DFT results

r2SCAN predicts that Tm6Ta5C11 (space group R-3m) (remark: 4f moments left out) has a total magnetic moment per atom of 0.00 μB/atom.
r2SCAN+rVV10 gives Cs4MgSe3 (space group P-1) a mean atomic volume of 37.5 Å³/atom.
r2SCAN predicts that Li3YB2N4 (space group P-3m1) has a mean atomic volume of 11.1 Å³/atom.
HSE06 gives CrVSbO$_8$ (space group C222$_1$) a theoretical band gap of 2.37 eV.
r2SCAN+rVV10 predicts that lanthanum (space group P6/mmm) has a density of 6.37 g cm⁻³, a decomposition energy (negative if stable) of 12 meV per atom, a cohesive energy (E$_{coh}$) of 4.22 eV atom⁻¹ and a Fermi-level density of states of 1.33 per eV per atom. Experimentally, La (P63/mmc) has a cohesive energy of 435 kJ/mol, or 4.51 eV per atom (298 K, enthalpy of atomisation). Experimentally, La (α-La type, P63/mmc) has a density of 6.15 g/cm³ (298 K).
HSE06 gives NaLiCa$_2$Lu$_2$Si$_2$O$_8$F$_4$ (space group P2$_1$) a theoretical band gap of 6.69 eV.
PBEsol gives MgRu$_2$Al$_2$ (space group I4/mmm) a heat of formation of -0.37 eV atom⁻¹.
r2SCAN gives K$_2$MgAu$_9$ (space group Pmmm) a compression modulus of 80 GPa.
PBEsol predicts that Ti$_9$Si$_5$Te$_2$ (space group P2$_1$/c) has a modulus of elasticity in shear of 84 GPa and a modulus of elasticity in tension of 208 GPa.
r2SCAN gives La$_3$CuS$_5$ (space group Pnma) a density of 5.12 g cm⁻³, a decomposition energy (negative if stable) of 18 meV per atom and a cohesive energy (E$_{coh}$) of 5.52 eV atom⁻¹.
r2SCAN predicts that the (112) facet of Dy-Au-Al compound DyAu2Al2 (space group P4/nmm) (remark: on (112), next to Al and Dy) has a r2SCAN energy of NH$_3$ fragments coadsorbed on neighboring sites of -1.86 eV.
r2SCAN predicts that V$_8$O$_7$ (space group Fm$\bar{3}$m) has a mean atomic volume of 10.2 Å³/atom.
r2SCAN gives Ti$_2$TaNbAu$_2$N$_2$ (space group P2$_1$/m) a mean atomic volume of 14.0 Å³/atom.
r2SCAN+rVV10 predicts that As2Se5 (space group Fdd2) has a total magnetic moment per atom of 0.00 μB/atom.
r2SCAN+rVV10 gives KZrBi (space group I4/mmm) a mean atomic volume of 32.0 Å³/atom.
r2SCAN gives barium tetragermanate (space group Pca2$_1$) a depth of the hole polaron level of 2.56 eV and an E$_{ST}$(h⁺) of 1.06 eV.
HSE06 gives NiCo$_2$MnNb$_2$O$_9$ (space group P$\bar{3}$) a theoretical band gap of 2.89 eV.
r2SCAN gives Ti$_2$TaC$_2$Sb$_2$ (space group R$\bar{3}$m) a modulus of elasticity in shear of 25 GPa and a modulus of elasticity in tension of 65 GPa.
HSE06 gives magnesium germanium phosphide (space group Pca2$_1$) a theoretical band gap of 2.18 eV. Measurements on MgGeP2 (sphalerite, F-43m) find a band gap of 2.0 eV.
r2SCAN+rVV10 predicts that alpha-PbO2-type germanium dioxide has a theoretical band gap of 2.88 eV. Measurements on GeO2 (rutile, P42/mnm) find a band gap of 4.68 eV (10 K, optical absorption).
r2SCAN gives O as a dilute alloying solute in Nb$_7$C$_6$ (space group R$\bar{3}$m) an enthalpy of solution of O substituting for C of -3.18 eV, an enthalpy of solution of O substituting for C at the solubility limit of 0.37 eV and a relaxation volume of O on the C site of 1.4 Å³.
r2SCAN gives the (001) surface of CsSc2ZrTe2 (space group P4/mmm) a specific surface energy of 0.25 J m-2.
r2SCAN predicts that LaPd$_2$Sb$_2$(1 0 0) (space group P4/nmm) has a specific surface energy of 0.79 J m-2.
r2SCAN gives NaTa7Nb2C9 (space group P4/mmm) a heat of formation of -0.58 eV atom⁻¹.